{"compound": "hafnium zirconate", "space_group": "No. 11", "method": "PBEsol", "average volume per atom [Å³ per atom]": 10.9}
{"compound": "Ge3Si", "space_group": "C2/m", "system": "+3% uniaxial strain along [001]", "method": "LDA", "average volume per atom [Å³ per atom]": 21.9}
{"compound": "AlIn₃O₆", "space_group": "No. 146", "system": "(0001) in-plane biaxial strain of -2.4%", "method": "PBEsol", "average volume per atom [Å³ per atom]": 11.2}
{"compound": "Al₃Co₉Dy₃Si₂", "space_group": "No. 189", "method": "PBE", "average volume per atom [Å³ per atom]": 14.0}
{"compound": "Mg₃SSe₃Zn", "space_group": "No. 160", "method": "PET-OMat-S (machine-learned potential)", "average volume per atom [Å³ per atom]": 25.1}
{"compound": "As₂BaGa₂", "space_group": "No. 14", "system": "under an applied pressure of 4.5 GPa", "observed": "As2BaGa2 (P21/c) at ambient pressure: volume 25.62 Å³/atom (200 K, diffraction)", "method": "PET-OMAD-S (machine-learned potential)", "average volume per atom [Å³ per atom]": 22.9}
{"compound": "alpha-quartz silicon dioxide", "system": "(112̄0) in-plane biaxial strain of +1.5%", "observed": "unstrained SiO2 (P3221): volume 12.55 Å³/atom (diffraction)", "method": "PET-MAD-S 1.6 (machine-learned potential)", "average volume per atom [Å³ per atom]": 13.0}
{"compound": "Al₃B₅N₈", "space_group": "No. 44", "method": "LDA", "average volume per atom [Å³ per atom]": 9.5}
{"compound": "B₆N₅P", "space_group": "No. 187", "method": "LDA", "average volume per atom [Å³ per atom]": 9.9}
{"compound": "α-cadmium(II) sulfate", "space_group": "No. 31", "system": "uniaxial strain ∥ [001]: -4.5%", "observed": "unstrained CdSO4 (Pmn21): volume 12.12 Å³/atom (diffraction)", "method": "MACE-MPA-0 (machine-learned potential)", "average volume per atom [Å³ per atom]": 12.5}
{"compound": "MnNiO₁₂V₄", "space_group": "No. 5", "method": "PBE+U", "average volume per atom [Å³ per atom]": 14.4}
{"compound": "AgCoF₆K₂", "space_group": "No. 225", "system": "(001) in-plane biaxial strain of +1%", "method": "PBE", "average volume per atom [Å³ per atom]": 15.9}